DFT results

Crystal & Space group & System & Method & Remark & Result & measured \\
\hline
Ti$_{2}$BiRbO$_{6}$ & Imm2, #44 & - & r2SCAN+rVV10 & - & calculated lowest direct bandgap 3.12 eV & - \\
La2BiTeI & R3m & - & DFT-HSE06 & - & calculated lowest direct bandgap 1.88 eV & - \\
Ni$_{2}$Ag$_{3}$F$_{7}$ & Cm, #8 & - & r2SCAN+U & - & largest atomic magnetic moment 1.73 Bohr magnetons; saturation magnetization 0.00 T; energy change from FM to the most stable non-FM ordering -6.5 meV per magnetic atom & - \\
NaNiF4 & Immm & - & r2SCAN+U & - & mean atomic volume 12.7 Å³/atom & - \\
Mn$_{3}$ZnO$_{4}$ & P$\bar{4}$3m, #215 & - & r2SCAN+U, by a search for non-collinear orders & - & M$_{tot}$ (noncollinear) 0.00 μB per formula unit & - \\
RuTcTa$_{2}$ & Fm$\bar{3}$m, #225 & - & DFT-r2SCAN & - & net magnetization 0.00 μB/atom & - \\
In$_{2}$La & Imma, #74 & - & DFT-r2SCAN & - & incompressibility 57 GPa & - \\
tetragonal zircon BVO & I4$_{1}$/amd, #141 & - & r2SCAN+U & - & mean atomic volume 14.3 Å³/atom & volume 14.63 Å³/atom (diffraction) \\
Al$_{3}$Ga$_{2}$ZnTa$_{2}$ & P$\bar{4}$m2, #115 & - & DFT-r2SCAN & - & net magnetization 0.00 μB/atom & - \\
SrLaAlO4 & Cmcm & - & DFT-r2SCAN & - & net magnetization 0.00 μB/atom & - \\
Sn$_{4}$GeTe$_{4}$Se & R3m, #160 & - & DFT-HSE06 & - & calculated electronic band gap 0.35 eV & - \\
Ru$_{4}$GdSi$_{4}$ & P4/nmm, #129 & - & DFT-r2SCAN & - & D$_{calc}$ 8.44 g/cc; energy relative to competing phases -2 meV atom⁻¹; E$_{coh}$ per atom 6.14 eV atom⁻¹; density of states at the Fermi level 0.31 per eV per atom & - \\
TlBa$_{2}$Cs & Fm$\bar{3}$m, #225 & - & DFT-r2SCAN & - & formation enthalpy -0.15 eV atom⁻¹ & - \\
Ga$_{2}$Pd$_{3}$La & P6/mmm, #191 & - & DFT-r2SCAN & - & formation enthalpy -0.84 eV atom⁻¹ & - \\
Ti2CS & P63/mmc & double counting: fixed, kelvin: 600 & PBEsol+DMFT at 600 K with a fixed double counting & - & share of the density of states projected onto magnetic ions at the poorer gap edge in dynamical mean-field theory (0 if there is no gap or a wide band sets it) 0.0 % & - \\
Be$_{2}$PtMn & Fm$\bar{3}$m, #225 & transition: Curie & DFT-PBE & - & magnetic disordering energy 75 meV per spin; local magnetic moment ratio m$_{disordered}$/m$_{ordered}$ 92 %; change in pressure from ordered to disordered local moments -1.7 GPa & - \\
Ca2HfTiO6 & R3 & - & r2SCANh & - & calculated lowest direct bandgap 5.34 eV; D$_{calc}$ 5.26 g/cc; energy relative to competing phases 49 meV atom⁻¹ & - \\
RhCsF$_{4}$ & C2/c, #15 & - & DFT-r2SCAN & - & formation enthalpy -2.27 eV atom⁻¹ & - \\
TcCrLi$_{2}$O$_{4}$ & Cm, #8 & - & r2SCAN+rVV10 & - & formation enthalpy -2.07 eV atom⁻¹ & - \\
Cu$_{2}$O$_{5}$Se & C2/c, #15 & - & DFT-r2SCAN & - & D$_{calc}$ 5.14 g/cc; energy relative to competing phases 67 meV atom⁻¹; E$_{coh}$ per atom 3.71 eV atom⁻¹ & - \\
SmLiO$_{2}$ & Pnma, #62 & - & DFT-r2SCAN & 4f levels left out & calculated lowest direct bandgap 3.14 eV & - \\
La2ThMnO & P4/mmm & - & DFT-r2SCAN & - & mean atomic volume 25.4 Å³/atom & - \\
Co$_{2}$La & R3m, #160 & double counting: fixed, kelvin: 600 & PBEsol+DMFT at 600 K with a fixed double counting, paramagnetic & - & DMFT gap in the paramagnetic phase 0.0 eV; mass enhancement m*/m from DFT+DMFT 2.0; linear specific-heat coefficient γ (DMFT, per f.u.) 30.1 mJ/(mol K²); maximum single-axis long-lived local moment of the paramagnetic phase from DMFT 0.6 Bohr magnetons; maximum root-mean-square z component of the instantaneous local moment in DMFT 1.56 Bohr magnetons & - \\
AuCuPd$_{4}$Eu$_{2}$ & P4/mmm, #123 & - & DFT-r2SCAN & - & mean atomic volume 18.0 Å³/atom & - \\